[r²SCAN] CaAl3GaO7 [C2/c], random alloy: volume = 12.7 Å³/atom
[r²SCAN] Zn₄P₆ON₁₂ [I-43m, no. 217]: volume = 11.2 Å³/atom
[r²SCAN] tin triphosphide (SnP₃) [R-3m, no. 166]: volume = 21.3 Å³/atom; vs experimental value: volume 20.65 Å³/atom (diffraction)
[r2SCAN+U] LuV0.25Cr0.75O3 [Pnma], random alloy: volume = 10.7 Å³/atom
[r2SCAN+U] Sr₆BiFe(BO₃)₆ [R-3, no. 148]: volume = 12.6 Å³/atom
[r2SCAN+U] Ca0.4Sr0.6Ni4O8 [R-3m], random alloy: volume = 12.4 Å³/atom
[r2SCAN+U] spinel manganous ferrite [Fd-3m, no. 227]: volume = 11.1 Å³/atom; vs experimental value: volume 10.96 Å³/atom (diffraction)
[r2SCAN+U+rVV10] Ca₃MnBr₈ [R-3m, no. 166]: volume = 30.9 Å³/atom